Computed values

MgPd3Au2 (space group P-3m1); HSEsol; volume 15.6 Å³ per atom
Al3IrMg2 (space group #194); GGA-PBEsol; volume 16.6 Å³ per atom
Sn4CuCo (space group #123); rMS-RPBEl; volume 20.6 Å³ per atom
rock-salt ZnO (space group Fm-3m), +0.75% biaxial strain in the (110) plane; r²SCAN; volume 9.9 Å³ per atom; vs experiment: unstrained ZnO (P63mc): volume 11.90 Å³/atom (293 K, diffraction)
PtHfGe (space group #186); rev-vdW-DF2; volume 17.9 Å³ per atom
NaBiS2 (space group R3m); r²SCAN; volume 24.4 Å³ per atom
HgCd4S3Te2 (space group #160); SevenNet-0+D3(BJ) (machine-learned potential); volume 28.9 Å³ per atom
AgBS2 (space group #15); rVV10; volume 19.8 Å³ per atom
B2 LiPd; GGA-PBEsol; volume 12.7 Å³ per atom; vs experiment: volume 13.31 Å³/atom (diffraction)
Ga2RaH6 (space group #160); GGA-PBEsol; volume 16.6 Å³ per atom
Au3Rb2KCs3F3 (space group #8); PET-MAD-S 1.6 (machine-learned potential); volume 31.6 Å³ per atom
SnCu2Mg3 (space group #123); HSE; volume 18.5 Å³ per atom
TaTe2H (space group #160); PET-OMAD-S+D3(BJ) (machine-learned potential); volume 18.3 Å³ per atom
Pd5FePt2 (space group #139); EAM (force field); volume 14.2 Å³ per atom
brownmillerite-type In2Sr2O5; r²SCAN; volume 15.6 Å³ per atom; vs experiment: volume 15.46 Å³/atom (diffraction)
Mg2Zn2S3Se (space group Pm); PBEsol+D3(BJ); volume 21.1 Å³ per atom
ZnHgTe2 (space group P3m1), +3% biaxial strain in the (11-20) plane; SevenNet-l3i5 (machine-learned potential); volume 34.3 Å³ per atom
Zn4HgSTe4 (space group #160); HSEsol; volume 27.3 Å³ per atom
GaAl2LaN4 (space group #25); PET-MAD-S 1.6 (machine-learned potential); volume 12.8 Å³ per atom
GeIBr (space group C2/m); LDA; volume 30.5 Å³ per atom
Ca4RbKCs2Sb4 (space group #107), -1.5% uniaxial strain along [100]; GGA-PBEsol; volume 40.1 Å³ per atom
MgRuGa (space group Pmmm), +0.8% biaxial strain in the (100) plane; vdW-DF-C09; volume 18.3 Å³ per atom
GaAl2Mo3Sb3 (space group #42); r²SCAN; volume 17.1 Å³ per atom
BeHg2CdTe4 (space group #82); CAM-B3LYP; volume 31.7 Å³ per atom